Calculated properties

1. W₂NbCrN₄ (tungsten niobium chromium nitride) (P3m1, trigonal), +2% biaxial strain parallel to (0001): PBEsol density of states within about 0.4 eV of the Fermi level 0.506 states/eV per atom, energy relative to the unstrained cell 17.38 meV/atom, mean in-plane stress, positive in tension 13.80 GPa
2. In₄BSc₃N₈ (P3m1, trigonal): PET-OMat-S (machine-learned potential) volume 14.4 Å³/atom
3. zinc-blende SiGe (F-43m): GFN1-xTB (tight binding) energy relative to the Cm structure 18.20 meV/atom
4. KAgPdBr₄ (potassium silver palladium bromide) (Pmmm, orthorhombic): PET-MAD-S 1.6 (machine-learned potential) (remark: without LO-TO splitting) highest zone-center phonon 250 cm-1
5. GaAl2Sb3 (Imm2), +0.75% uniaxial strain along [010]: PBEsol lattice constant a 4.354 Å, lattice constant b 13.15 Å, lattice constant c 6.121 Å, density 4.635 g/cm³, mean distance to the nearest neighbour 2.660 Å, shortest distance from Al to its first shell of neighbours 2.668 Å
6. In4S3Te3 (C2/m), -1% biaxial strain in the (100) plane: rVV10 volume 28.5 Å³/atom
7. HfWZr2Si4 (Pm), -3% uniaxial strain along [010], other dimensions held: PBEsol mean distance to the nearest neighbour 2.507 Å, shortest distance from Hf to its first shell of neighbours 2.664 Å, longest distance from Hf to its first shell of neighbours 2.849 Å
8. RbCa₄AsO₃ (P6̄m2, hexagonal): HSE06@PBE computed smallest direct gap 2.405 eV
9. half-Heusler YPtBi: r2SCAN (remark: without LO-TO splitting) highest zone-center phonon 162 cm-1
10. AlIn₅SbAs₅ (Pm, monoclinic): MACE-MPA-0 (machine-learned potential) elastic Debye temperature 217.6 K
11. ε-Ag3Sn (Pmmn), -2.4% biaxial strain in the (001) plane: PBEsol lattice constant a 4.654 Å, lattice constant b 5.778 Å, lattice constant c 5.319 Å, density 10.27 g/cm³, mean distance to the nearest neighbour 2.880 Å, shortest distance from Sn to its first shell of neighbours 2.890 Å [expt.: Ag3Sn (Pmmn): a = 4.78, b = 5.968, c = 5.184 Å (diffraction, on the paper's own axes); unstrained Ag3Sn (Pmmn): density = 9.83 g/cm³ (aged filings)]
12. rock-salt BaS (Fm-3m), -2% uniaxial strain along [001]: GW (G0W0@PBE) computed smallest direct gap 3.422 eV [expt.: unstrained BaS (NaCl type, Fm-3m): smallest direct gap = 3.94 eV (single crystal, 2 K, direct gap at X point)]
13. rhombohedral Bi (R-3m): PBE (remark: doubtful) density of states within about 0.4 eV of the Fermi level 0.164 states/eV per atom, Drude plasma energy (along c) 1.842 eV, resistivity times mean free path, ρλ (mean over directions) 86.17 10⁻¹⁶ Ω m², resistivity times mean free path, ρλ (in the basal plane) 77.09 10⁻¹⁶ Ω m², resistivity times mean free path, ρλ (along c) 112.7 10⁻¹⁶ Ω m²
14. YRu₃Si₂ (yttrium ruthenium silicide) (P6/mmm, hexagonal), constrained to the YRu₃Al₂ lattice: r2SCAN density of states within about 0.2 eV of the Fermi level 0.748 states/eV per atom, spin polarisation near the Fermi level -30.36 %, largest spin moment on one atom 0.478 μB
15. BN, freestanding sheet: r2SCAN+D4 electron affinity 0.81 eV
16. HfZrGeSnO8 (I-4): PBEsol volume 10.9 Å³/atom